| Compound | Space group | Theory | Remark | Atomic volume [Å³/atom] | experimental value |
|---|---|---|---|---|---|
| wurtzite InN | P63mc | PET-OMATPES (a learned potential that was trained on r2SCAN), at its own relaxed structure and not DFT's | - | 15.7 | volume = 15.39 Å³/atom (diffraction) |
| ErPdBi | F-43m | revPBE+D3 | - | 23.7 | - |
| LaRu4P12 | Im-3 | BEEF-vdW | - | 15.8 | - |
| vanadium(III) chloride (VCl$_3$) | R-3 | BLYP | it relaxed far from the starting structure | 46.8 | volume = 22.62 Å³/atom (diffraction) |
| KSbSe$_2$ | P-1 | MS2 | it relaxed far from the starting structure | 32.9 | volume = 30.48 Å³/atom (diffraction) |
| beta-iron disilicide | - | PBE+D3 | - | 12.1 | volume = 12.54 Å³/atom (diffraction) |
| InPS4 | I-4 | PBE | - | 26.2 | volume = 23.87 Å³/atom (diffraction) |
| orthorhombic SiS2 | Ibam | SCAN | - | 25.6 | volume = 24.96 Å³/atom (diffraction) |
| bismuth tellurochloride (BiTeCl) | P6$_3$mc | BEEF-vdW | - | 37.0 | - |
| CsGeB$_3$O$_7$ | Pna2$_1$ | HSE06+D3 | - | 13.5 | volume = 13.69 Å³/atom (293 K, diffraction) |
| A-type Pr2O3 | P-3m1 | rVV10 | - | 16.4 | Pr2O3 (P321): volume = 15.40 Å³/atom (diffraction) |
| Co$_2$FeSi | Fm-3m | revPBE | - | 11.3 | - |
| orthorhombic chromium arsenide | - | vdW-DF2 | - | 18.0 | volume = 15.57 Å³/atom (diffraction) |
| cadmium antimonide (CdSb) | Pbca | vdW-DF2 | - | 34.3 | volume = 28.46 Å³/atom (diffraction) |
| YNiAl$_2$ | Cmcm | optB86b-vdW | - | 17.6 | - |
| CsGeI3 | R3m | revPBE | it relaxed far from the starting structure | 57.4 | volume = 42.79 Å³/atom (293 K, diffraction) |